Computed values

## Co₆NiPt (space group P4/mmm), superlattice with 1/1 periodicity
DFT-PBEsol results
elastic constant C13: 192.8 GPa
elastic constant C33: 313.2 GPa
elastic constant C44: 161.9 GPa
max. atomic spin moment m_s: 1.714 Bohr magnetons
VRH Poisson's ratio: 0.290
longitudinal wave speed c_L in a polycrystal: 5.917 km s⁻¹

## Ba₂Ag₂In (space group Immm)
DFT-PBEsol results
mean atomic volume: 29.8 Å^3/atom

## MnAsTe₂ (space group R3̄m), superlattice with 2/2 periodicity
PET-OMat-S (machine-learned potential) results
enthalpy of formation: 0.05 eV per atom

## LiSeAsS (space group Pm)
DFT-PBEsol results
incompressibility: 37 GPa

## Hf₆MnInBi (space group P6̄)
DFT-r2SCAN results
theoretical energy gap: 0.00 eV

## trigonal barium silicide
MS2 results
remark: doubtful: it includes the strain energy of another functional's geometry
enthalpy of formation: -0.34 eV per atom
measured: BaSi2 (Pnma): formation enthalpy = -140 kJ/mol (powder, Knudsen effusion vapour pressures)

## ordered Zr₀.₅Ti₀.₅Mn₂ (space group F4̄3m)
BLYP results
remark: doubtful: it includes the strain energy of another functional's geometry
enthalpy of formation: -0.18 eV per atom

## A15 Mo₃Sn (space group Pm3̄n)
DFT (LDA) results
theoretical energy gap: 0.00 eV

## AgNi (space group Cmmm)
WC results
net spin moment: 0.23 μB/atom

## BiSeCl (space group P63mc)
r²SCAN+D3(BJ) results
G_VRH: 13.26 GPa
aggregate Young's modulus Y (VRH): 33.64 GPa
elastic constant C11: 60.60 GPa
elastic constant C12: 22.10 GPa
elastic constant C13: 13.44 GPa
elastic constant C33: 24.53 GPa

## MoSi2-type Au₂Al
TM results
enthalpy of formation: -0.28 eV per atom
measured: Au2Al (γ): formation enthalpy = -104.7 kJ/mol

## Ir2CoNi (space group I-4m2)
PET-OMat-S (machine-learned potential) results
G_VRH: 127.0 GPa
aggregate Young's modulus Y (VRH): 323.6 GPa
elastic constant C11: 342.8 GPa
elastic constant C12: 191.2 GPa
elastic constant C13: 174.9 GPa
elastic constant C33: 384.8 GPa